Crystal & Symmetry & System & Method & Remark & Result & experimental value \\
\hline
Ta₃Al₅ & Cmmm & - & GAM & - & θD from the mean sound velocity 408.1 K & - \\
In₃AlAs₂Bi₂ & Fmm2 & - & LDA & - & E_f -0.08 eV atom⁻¹ & - \\
Ca₂HgGe & Fm3̄m & - & LDA & - & V/N 23.4 Å3/atom & - \\
Ca4Pt2FeNiN2 & I4/mmm & +0.8% biaxial strain in the (001) plane & r²SCAN+rVV10 & - & DOS within ~0.2 eV of EF 0.252 states/eV per atom; electron spin polarization in an energy window around EF 58.49 %; largest local magnetic moment (spin contribution) 2.211 μB & - \\
rhombohedral tungsten disulfide & - & - & MS1 & - & theoretical smallest direct gap 1.934 eV & smallest direct gap 2.06 eV (3R, 77 K, A exciton transition energy, exciton binding not added) \\
CaAuAl & P-62m & on the lattice of CaCuAl & GGA-PBEsol & - & phonon contribution to the basal-plane electrical resistivity at room temperature 19.20 uOhm cm; phonon resistivity ρph parallel to c at room temperature 17.34 uOhm cm; electron-phonon coupling constant λ 0.327; conduction-electron mean free path at room temperature 8.619 nm & - \\
L12 PtNi3 & Pm-3m & +1% biaxial strain in the (110) plane & LDA & - & V/N 11.5 Å3/atom & - \\
Ti4CN3 & P-3m1 & - & GGA-PBEsol & without LO-TO splitting & highest optical phonon frequency at Γ 742 cm⁻¹ & - \\
SbS & P-3m1 & - & optPBE-vdW & without LO-TO splitting & highest optical phonon frequency at Γ 264 cm⁻¹ & - \\
ZrRh2 & P63/mmc & on the lattice of NbRh2 & r²SCAN & - & phonon contribution to the basal-plane electrical resistivity at room temperature 30.23 uOhm cm; phonon resistivity ρph parallel to c at room temperature 14.26 uOhm cm; electron-phonon coupling constant λ 0.260; conduction-electron mean free path at room temperature 8.608 nm & - \\
bismuth niobate & I4₁/amd & - & PET-OMAD-S (machine-learned potential) & - & frequency of the lowest Γ-point optical mode (negative values denote imaginary frequencies) 42.98 cm⁻¹ & - \\
full-Heusler NbNi₂Sn & - & - & LDA (VWN) & - & theoretical band gap Eg 0.00 eV & band gap 0 eV (a metal, no gap) \\
RbK₃Cu₄O₄ & Imm2 & - & HSE06 & - & theoretical band gap Eg 2.53 eV & - \\
TiNb₂Mo₃ & Cmm2 & (100) biaxial strain, ε = +2.4% & GGA-PBEsol & without LO-TO splitting & highest optical phonon frequency at Γ 235 cm⁻¹ & - \\
WAl₂ & Cmcm & 3 GPa & optB86b-vdW & - & DOS within ~0.2 eV of EF 0.263 states/eV per atom & - \\
MgZr₃N & Pmmm & 12 GPa & r²SCAN & - & longest Zr bond length in the first coordination shell 2.213 angstrom; volume change -9.354 % & - \\